Computed values

antimonselite (Sb2Se3) was studied in GGA-PBE, where its lattice constant a equals 12.878 Å, its lattice constant b equals 4.031 Å and its lattice constant c equals 11.545 Å. In the lab, Sb2Se3 (Pnma) shows a = 11.741, b = 3.962, c = 11.585 Å (orthorhombic, 40 K, Pnma setting, powder XRD, on the paper's own axes).
Within CAM-B3LYP, orthorhombic Pb2V3O18Se5 in Pnma (using the r2SCAN+U-optimized structure) is found to have a calculated band gap of 7.28 eV. Experimentally, Pb2V3O18Se5 (orthorhombic) has a band gap of 3.14 eV.
Within r2SCAN-L, rock-salt TiN in Fm-3m (remark: the same as without the splitting, since it is a metal in r²SCAN-L) is found to have a highest phonon at Γ with LO-TO splitting of 518 cm⁻¹.
Within vdW-DF3-opt2, Th3P4-type La3Se4 is found to have a net moment of 0.00 μB per atom.